We ran r2SCAN+rVV10 on a nanosheet of Ga4SeS3 in Cm (thickness 1 layer) and found that its electron effective mass m* is 0.24 m0. We ran PBE on antimony incorporated on the silicon sublattice (SbSi) (next to 5 Pd and 4 Pt) in Pt2Pd4Si3 in Amm2 (doped with 16.7% antimony) and found that its DOS near E_F (about ±0.4 eV) is 0.210 states/eV per atom. When the neutral phosphorus vacancy (VP) (site 2 of 3) in Ga2NP in P3m1 (cell size N_atoms = 36) is calculated with PBE, the avg. 1NN radial relaxation around the defect (+ outward, − inward) is -0.091 angstrom and the largest host-atom relaxation distance is 0.438 angstrom. When a nanosheet of Sn2S2TeSe is calculated with PBEsol (remark: doubtful: the cell and its end members may not have kept one structure), the enthalpy of mixing from the two-dimensional end members SnSSe and SnSTe of the same structure type is 4.177 meV/atom. We ran PBEsol on Sn3Ge2SiN8 in Pm (remark: doubtful) and found that its static k value is 15.0. We ran r2SCAN+rVV10 on BiSbTe2Se in R3m (remark: doubtful: it includes the strain energy of another functional's geometry) and found that its mixing enthalpy with respect to R3m BiSbTe3 and R3m BiSbSe3 is 7.166 meV/atom. We ran PBEsol on a MoFe2B4(001) slab in Immm (18.7 Å slab) and found that its nearest-neighbor distance averaged over all atoms is 1.932 angstrom, its vertical distance between the film's topmost and bottommost nuclei is 17.04 angstrom and its minimum nearest-neighbour distance is 1.777 angstrom. When HfZr7C3N5 in Cm is calculated with PBE, the DOS near E_F (about ±0.4 eV) is 0.270 states/eV per atom. We ran LDA on a Zn2STe(11-20) slab in P3m1 (8.1 Å slab) and found that its CBM depth below vacuum is 3.60 eV. We ran revPBE on thallium indium sulfide-II and found that its calculated widest DOS gap near the Fermi level E_F is 0.498 eV and its calculated energy gap between occupied and unoccupied states is 0.498 eV. Experiment gives TlInS2 (layered, C2/c) a band gap of 2.28 eV (fundamental absorption edge). We ran HSE06@PBE on a nanosheet of 1T-SnSSe (thickness 1 layer) (remark: doubtful) and found that its CBM depth below vacuum is 4.83 eV. We ran r2SCAN+D3(BJ)-ATM on lanthanum incorporated on the thorium sublattice (LaTh) in ThAu2Al2 in P4/nmm (doped with 10% lanthanum) and found that its DOS near E_F (about ±0.4 eV) is 0.413 states/eV per atom. We ran PBEsol on oxygen incorporated on the nitrogen sublattice (ON) (site 1 of 2) in beta-trigermanium tetranitride in P6_3/m (doped with 12.5% oxygen) and found that its length of lattice vector a is 8.222 angstrom, its cell length c is 3.116 angstrom, its average nearest-neighbor distance at the 3-coordinate dopant site is 1.941 angstrom and its volume change per atom is 3.790 %. When Mg2InGa3O8 in R-3m is calculated with PBE, the density is 5.202 g/cm3, the nearest-neighbor distance averaged over all atoms is 2.025 angstrom, the length of lattice vector a is 6.045 angstrom, the cell length c is 15.15 angstrom, the average distance between Ga and its 6 nearest neighbours is 2.043 angstrom and the average distance between In and its 6 nearest neighbours is 2.164 angstrom. When an A-type yttrium sesquioxide(0001) slab (5.9 Å slab) is calculated with revPBE (remark: doubtful: it includes the strain energy of another functional's geometry), the surface energy γ is 0.53 J/m². Experimentally, Y2O3 (cubic, Ia-3) has a mean surface energy of 1.66 J/m² (surface enthalpy). We ran PBE on SiGe2N4 in I-42d and found that its E_f is -0.32 eV per atom.